Computed values

Co2Hf2Sn (No. 127) | GGA-PBE | E_form: -0.43 eV per atom
NbO8V2W (No. 10) | GGA-PBE | E_form: -2.33 eV per atom
CoPtNi (I4mm) | GGA-PBEsol (remark: doubtful: it includes the strain energy of another functional's geometry) | E_form: -0.03 eV per atom
BaFeNaO3 (No. 64) | PBE+U | E_form: -2.16 eV per atom
gamma-InSe (No. 160) | rev-vdW-DF2 | E_form: -0.50 eV per atom; vs observed: formation enthalpy -118 kJ/mol (rhombohedral, 298 K)
Mo2NbS8W (No. 187) | rVV10 | E_form: -0.99 eV per atom
MgO6PtSr3 (No. 167) | MACE-MPA-0 (machine-learned potential) | E_form: -2.39 eV per atom
Al3CuIrNi (No. 63) | WC (remark: doubtful: it includes the strain energy of another functional's geometry) | E_form: -0.44 eV per atom
LaNaO6Zr2 (No. 225) | GGA-PBEsol | E_form: -3.11 eV per atom
C5Ge3Si5Sn3 (No. 160) | GGA-PBEsol (remark: doubtful: it includes the strain energy of another functional's geometry) | E_form: 0.50 eV per atom
O6SnSr2Zr (No. 225) | r²SCAN | E_form: -3.02 eV per atom
MoNbSe8W2 (No. 25) | rev-vdW-DF2 | E_form: -0.66 eV per atom
H2Li2OTe (No. 6) | GGA-PBEsol | E_form: -0.95 eV per atom
AlAsGaP (No. 8) | GGA-PBEsol | E_form: -0.42 eV per atom
Al2LaO6Y (No. 121) | WC (remark: doubtful: it includes the strain energy of another functional's geometry) | E_form: -3.57 eV per atom
Ge3Ti5 (No. 193) | r²SCAN | E_form: -0.76 eV per atom; vs observed: formation enthalpy -558.4 kJ/mol, or -0.7234 eV/atom (powder, 298 K, Knudsen effusion mass spectrometry)
cubic GeTe | rev-vdW-DF2 | E_form: -0.09 eV per atom; vs observed: GeTe (R3m): formation enthalpy -49.6 kJ/mol, or -0.257 eV per atom (at 298 K)
AlCrNi6 (No. 123) | GGA-PBE | E_form: -0.23 eV per atom
CdPbSSe (No. 160) | GGA-PBEsol | E_form: -0.40 eV per atom
Al4PSb2As (Pm) | GGA-PBEsol | E_form: -0.27 eV per atom
In2N5Sc2Y (No. 44) | r²SCAN (remark: doubtful: it includes the strain energy of another functional's geometry) | E_form: -1.22 eV per atom
GaInSe3 (No. 8) | GGA-PBE (remark: doubtful: it includes the strain energy of another functional's geometry) | E_form: -0.43 eV per atom
Al2CoNi (No. 123) | SCAN (remark: doubtful: it includes the strain energy of another functional's geometry) | E_form: -0.72 eV per atom
Al7Pt3 (No. 229) | LDA | E_form: -0.80 eV per atom